DFT results

When Al4As5Ga4P3 in #6 (-1.6% axial strain in the [010] direction) is calculated with PBEsol, the hole effective mass mh* harmonically averaged over directions is 0.231 m0, the strain energy is 2.119 meV per atom and the axial stress under uniaxial loading (tensile positive) is -1.961 GPa. We ran PBEsol on Cu3Au-type Pt3Ti (in the VPt3 lattice) and found that its mean density of states in a window of roughly ±0.2 eV centred on EF is 0.419 states/eV per atom, its average vF is 2.655 10⁵ m/s, its shear modulus (VRH average) is 136.1 GPa, its E_VRH is 354.7 GPa, its elastic stiffness constant C11 is 428.1 GPa and its elastic stiffness constant C12 is 236.8 GPa. We ran PBEsol on MoW2 in #69 (ε = +3% along [100], all other strain components zero) and found that its mean density of states in a window of roughly ±0.2 eV centred on EF is 0.540 states/eV per atom. We ran PBE+D3(BJ) on Mo3ReS8 in #187 (biaxially strained by +3% in the (0001) plane) and found that its largest on-site spin moment is 0.325 Bohr magnetons, its strain energy is 18.05 meV per atom and its mean in-plane normal stress in the tension-positive convention is 5.566 GPa. When MoW3 in #166 is calculated with PBE, the mean atomic volume is 16.1 Å³ per atom. As measured, CdSe (P63mc) has a volume of 28.05 Å³/atom (diffraction). When wurtzite cadmium(II) selenide in #186 is calculated with LAK, the mean atomic volume is 30.5 Å³ per atom. Measurements on Ni (Fm-3m) find a volume of 10.94 Å³/atom (diffraction). We ran LDA on fcc nickel and found that its mean atomic volume is 10.0 Å³ per atom. As measured, SiC (4H, P63mc) has a static permittivity of 9.7 (300 K). We ran PBE on 2H-carborundum and found that its total (electronic + ionic) dielectric constant is 10.6. When a sheet of MoSe2 (-1.2% uniaxial strain in its plane, at right angles to a shortest lattice vector) is calculated with GFN1-xTB (tight binding), the CBM effective mass is 0.60 m0. When MoN5W4 in #187 (+3% axial strain in the [0001] direction) is calculated with PET-OMAD-S (machine-learned potential), the mean atomic volume is 10.2 Å³ per atom. We ran PBEsol on CaGaLi in #187 (biaxially strained by -2.4% in the (0001) plane) and found that its mean in-plane normal stress in the tension-positive convention is -1.957 GPa. We ran RPBE on Mo2N4WZr in #10 (remark: doubtful: it includes the strain energy of another functional's geometry) and found that its ΔEf is -0.44 eV per atom.